Computed values

monoclinic K4Se3Zn (P21/m, No. 11) by r²SCAN+rVV10 -> V/N 32.9 A^3/atom
Y7Mg13 (P4/nmm) by r2SCAN -> E_f -0.08 eV/atom
orthorhombic Si (Pbam, No. 55) by r²SCAN+rVV10 -> D_calc 2.26 g/cc, cohesive energy Ec 4.78 eV/atom; vs measured: Si (Fd-3m): density 2.33 g/cm³ (bulk), cohesive energy 4.63 eV per atom (0 K)
orthorhombic BaCsIn2Ru8Sn5Ta3 (Pmm2, No. 25) by r²SCAN+rVV10 (remark: the magnetic order is undecided) -> net spin moment 0.04 μ_B/atom
triclinic ordered In0.5Al0.5N (P1, No. 1) by r²SCAN+rVV10 -> bulk modulus B0 175 GPa
monoclinic In18N20W (P21/m, No. 11), (110) surface by r2SCAN -> surface energy per unit area 1.45 J/m2
Hf2Pd7Pt6 (P63/mcm) by r2SCAN -> bulk modulus B0 216 GPa
half-Heusler CoSbTi, (110) surface by r2SCAN (remark: on (110), next to Co, Sb and Ti) -> E_ads(dissociated H2, adjacent fragments, r2SCAN) -1.02 eV
CsBaVO4 (Pnma) by r2SCAN -> net spin moment 0.00 μ_B/atom
monoclinic GeMgO6Y2 (P21/c, No. 14), (010) surface, against: Si by r2SCAN -> E_vac − E_VBM (semilocal DFT) 7.05 eV, electron affinity at the semilocal level 1.34 eV
trigonal Ba2MnPt2 (P-3m1, No. 164), (0001) surface by r²SCAN+rVV10 -> electron work function 2.67 eV
Mn(H2PO4)2 (C2/c) by r²SCAN+U+rVV10 -> calculated Eg (direct) 5.16 eV
tetragonal O4SSr (I41/a, No. 88) by r2SCAN -> net spin moment 0.00 μ_B/atom
Li3Fe6Ge4 (Immm) by r2SCAN -> D_calc 6.03 g/cc, cohesive energy Ec 3.73 eV/atom, total density of states (TDOS) at EF 0.572 per eV per atom
rhombohedral CSi (R-3m, No. 166), point defect Vac_Si^{×}, Si-rich regime by r2SCAN -> formation energy E_f 5.51 eV
wurtzite GaSb (P63mc, No. 186) by QSGW -> smallest direct gap from quasiparticle self-consistent GW 0.98 eV; vs measured: GaSb (P63mc): band gap 0.84 eV (nanostructure, monochromated valence EELS onset)